Calculated properties

Within PET-MAD-S 1.6 (machine-learned potential), Ru2NbTi in Fm-3m is found to have a formation energy of -0.56 eV/atom.

A neutral vacancy on the Au sublattice (V(Au)) (site 4 of 4) in AgAu3 in R-3m (supercell of 32 atoms, under gold-rich conditions) was studied in PBEsol, where its formation energy equals 0.46 eV.

The (111) surface of Pd in Fm-3m (4.5 Å film) was studied in PBEsol, where its mean distance to the nearest neighbour equals 2.739 Å, its distance between the film's outermost nuclei equals 2.248 Å and its shortest distance between two atoms equals 2.739 Å.

Al4GaInP6 in P3m1 was studied in LDA, where its formation energy equals -0.49 eV/atom.

Si4SnGe3 in P-43m was studied in PBEsol, where its bulk modulus equals 75 GPa.

Within PBE, the (010) surface of sodium plumbite in P212121 (13.5 Å thick) is found to have a calculated smallest direct gap of 2.330 eV.

Substitutional Zn on the Al site (Zn(Al)) (site 3 of 3) in ordered Ga0.5Al0.5As in P3m1 (1 out of 9) was studied in rSCAN (remark: doubtful: it includes the strain energy of another functional's geometry), where its substitution energy equals 1.33 eV.

CuAgCo2 in P4mm was studied in PBE, where its density of states within about 0.2 eV of the Fermi level equals 0.742 states/eV per atom, its mean Fermi velocity equals 3.672 10⁵ m/s, its spin polarisation near the Fermi level equals -57.15 % and its largest spin moment on one atom equals 1.702 μB.

Within PBEsol, the (11-20) surface of WC-type niobium nitride (5.9 Å thick) is found to have a work function of 4.07 eV. Experimentally, NbN (phase not stated) has a work function of 3.92 eV.

Within r2SCAN, AuCu3-type Bi3La is found to have a density of states within about 0.2 eV of the Fermi level of 0.538 states/eV per atom and a mean Fermi velocity of 8.418 10⁵ m/s.

Neutral Hf on the Ge site (Hf(Ge)) in Hf2Ge in I4/mcm ((001)-oriented, in-plane biaxial strain of -2%, supercell size 24 atoms) was studied in LDA, where its density of states within about 0.4 eV of the Fermi level equals 0.614 states/eV per atom.

Within PET-OMat-S (machine-learned potential), a neutral vacancy on the Rb sublattice (V(Rb)) (next to 4 Br and 2 I) in ordered RbBr0.5I0.5 in P4/mmm (pure-element reservoirs, 32-atom supercell) is found to have a formation energy of 2.76 eV.

Within MACE-MPA-0 (machine-learned potential), a sheet of SbGaSe2Te in R3m (1 layer) (remark: doubtful: it includes the strain energy of another functional's geometry) is found to have a cleavage energy of 0.01 J/m2.

Zn2Cd4Te5S in P1 was studied in r2SCAN, where its volume equals 31.0 Å³/atom.

CoNiGeSi in Pmn21 was studied in MACE-MPA-0 (machine-learned potential) (remark: without LO-TO splitting), where its highest zone-center phonon frequency equals 354 cm-1.

WIn in Pm-3m was studied in PET-OMat-S (machine-learned potential), where its volume equals 18.3 Å³/atom.

The (010) surface of ordered TaAs0.5P0.5 in Imm2 (5.1 Å thick) was studied in SevenNet-l3i5 (machine-learned potential), where its surface energy equals 2.12 J/m2.

Substitutional P on the O site (P(O)) (site 1 of 4) in ordered Sn0.5Si0.5O2 in P21 (1 out of 16) was studied in BLYP, where its net spin moment of the cell equals 1 μB and its largest spin moment on one atom equals 0.744 μB.

The (100) surface of Nb3B2 in P4/mbm (6.2 Å thick) was studied in PBE, where its density of states within about 0.2 eV of the Fermi level equals 0.828 states/eV per atom.

Within PET-MAD-S 1.6 (machine-learned potential), As substituting for Ge in B20 CoGe in P213 (1 in 16) is found to have a substitution energy of 0.40 eV.

The (101) surface of L10 PtPd (9.0 Å thick) was studied in r2SCAN+D3(BJ)-ATM, where its work function equals 5.47 eV.

Within PBE, the (010) surface of SiO2 in Cc (8.8 Å film) is found to have an ionization energy of 6.59 eV. Experimentally, SiO2 (amorphous) has an ionisation energy of 9.4 eV.

strontium stannate in Imma was studied in rigid-ion Morse (force field), where its volume equals 13.4 Å³/atom. As measured, SrSnO3 (Pnma) has a volume of 13.13 Å³/atom (diffraction).

Within PBE+D3(BJ), a neutral vacancy on the W sublattice (V(W)) (site 1 of 2) in ordered W0.75Mo0.25S2 in Imm2 (24-atom host supercell) is found to have a calculated gap between filled and empty levels of 0.090 eV.